Formula & Symmetry & System & Method & Remark & Result & measured \\
\hline
cubic Fe2 Pd1 & #227 & - & MS2 & - & electronic DOS in a window of about ±0.4 eV centered on the Fermi energy 0.672 states/eV per atom; spin polarization ratio near the Fermi energy -5.69 %; largest local spin magnetic moment μ$_{spin}$ 2.515 Bohr magnetons & - \\
Mg3HgS4 & Cmmm & - & HSE06 & - & theoretical maximum bandgap in the neighbourhood of the Fermi energy 1.144 eV; theoretical energy gap between occupied and unoccupied states 1.144 eV & - \\
tetragonal Al4 Mo1 Nb3 & #107 & - & TM & - & electronic DOS in a window of about ±0.4 eV centered on the Fermi energy 0.708 states/eV per atom; ΔH$_{mix}$ relative to MoAl (P4/nmm) and NbAl (P4/nmm) 6.761 meV per atom & - \\
tetragonal Co6 Ir1 Ta1 & #123 & - & r²SCAN & - & electronic DOS in a window of about ±0.4 eV centered on the Fermi energy 0.858 states/eV per atom; spin polarization ratio near the Fermi energy -53.01 %; largest local spin magnetic moment μ$_{spin}$ 1.854 Bohr magnetons & - \\
tetragonal Co1 Cu1 Sn4 & #123 & (101) slab, 3.6 Å thick & PBEsol+DMFT & - & largest local d moment surviving at long times in the paramagnet 0.791 Bohr magnetons; instantaneous d-shell moment (maximum over sites) 1.550 Bohr magnetons; effective mass enhancement 1.655 & - \\
tetragonal Fe3 Ti2 Zr1 & #123 & - & r²SCAN & - & unit-cell parameter a 3.007 Å; unit-cell parameter c 9.076 Å & - \\
orthorhombic Ag5 Au6 Ge1 & #71 & - & HSE06 & - & theoretical VBM–CBM gap 0.0 eV & - \\
monoclinic Al3 Ga1 In2 N6 & #6 & neutral Vac$_{N}$ (site 2 of 6), 24 atoms per supercell & r²SCAN & - & average outward breathing displacement of the defect's nearest neighbours -0.010 Å; greatest distance moved by any host atom 0.187 Å & - \\
rhombohedral ordered Sc$_{0.25}$In$_{0.5}$Al$_{0.25}$N & #160 & - & GGA-PBEsol & - & electron band mass 0.38 m_0 & - \\
monoclinic Fe1 In4 N4 Ti7 & #12 & two solute atoms near each other & rMS-RPBEl & - & electronic DOS in a window of about ±0.4 eV centered on the Fermi energy 0.520 states/eV per atom; spin polarization ratio near the Fermi energy -0.23 %; total magnetization of the cell 6.478 Bohr magnetons; largest local spin magnetic moment μ$_{spin}$ 2.789 Bohr magnetons & - \\
PdTe2 & P-3m1 & In substituting for Pd, 1 in 9 & r²SCAN & - & electronic DOS in a window of about ±0.4 eV centered on the Fermi energy 0.482 states/eV per atom & - \\
monoclinic Ni5 Pd2 Pt2 & #12 & (100) slab, 15.6 Å thick & GGA-PBEsol & - & magnetic moment per atom 0.5 μB per atom & - \\
tetragonal Rb2 Sn1 Sr1 Te4 & #121 & (001) slab, 19.9 Å thick & PBEsol+D3(BJ) & doubtful: it includes the strain energy of another functional's geometry & E$_{surf}$ 0.7 J/m2 & - \\
rhombohedral ordered In$_{0.25}$Al$_{0.75}$N & #160 & - & GGA-PBEsol & - & ΔE$_{f}$ -1.0 eV atom⁻¹ & - \\
monoclinic Cu5 Pt1 & #10 & (001) slab, 6.2 Å thick & r²SCAN & - & theoretical VBM–CBM gap 0.0 eV & - \\
orthorhombic As1 Sm1 Te1 & #62 & (010) slab, 8.1 Å thick & GGA-PBEsol & - & mean nearest-neighbour distance 2.778 Å; geometric slab thickness excluding atomic radii 6.696 Å; closest atom–atom distance 2.498 Å & - \\
tetragonal scheelite BiVO$_{4}$ & #88 & As$_{V}$, 1 in every 4 substituted & RS-DDH & - & theoretical maximum bandgap in the neighbourhood of the Fermi energy 3.392 eV; theoretical energy gap between occupied and unoccupied states 3.392 eV & - \\
Tl3CoCl5 & I4/mcm & - & PBEsol+DMFT & - & largest local d moment surviving at long times in the paramagnet 2.868 Bohr magnetons; instantaneous d-shell moment (maximum over sites) 2.893 Bohr magnetons & - \\
trigonal As2 S1 Sc3 & #164 & - & HSE06 & - & electronic DOS in a window of about ±0.2 eV centered on the Fermi energy 0.245 states/eV per atom & - \\
C15 NbCr2 & Fd-3m & Fe substituting for Cr, 1 in 16 & GGA-PBEsol & - & energy of substitution -0.1 eV & - \\
monoclinic Al1 Fe1 Ni4 & #12 & (100) slab, 15.2 Å thick & r²SCAN & - & electronic DOS in a window of about ±0.2 eV centered on the Fermi energy 0.717 states/eV per atom; spin polarization ratio near the Fermi energy -45.96 %; largest local spin magnetic moment μ$_{spin}$ 3.009 Bohr magnetons & - \\
tetragonal Ni2 Si1 & #139 & - & mBEEF & - & volume 12 Å3/atom & Ni2 Si1 (P63/mmc): volume 10.51 Å³/atom (diffraction) \\
cubic Ca1 F6 Rb2 Zn1 & #225 & O$_{F}$, 1 in every 24 substituted & r2SCAN+D3(BJ) & - & total magnetization of the cell 1 Bohr magnetons; largest local spin magnetic moment μ$_{spin}$ 0.839 Bohr magnetons & - \\
Be2SiCN4 & I-4 & - & GGA-PBEsol & - & reciprocal of the direction-averaged inverse hole effective mass 0.665 m_0; ΔH$_{mix}$ relative to BeCN$_{2}$ (I$\bar{4}$2d) and BeSiN$_{2}$ (I$\bar{4}$2d) 71.78 meV per atom & - \\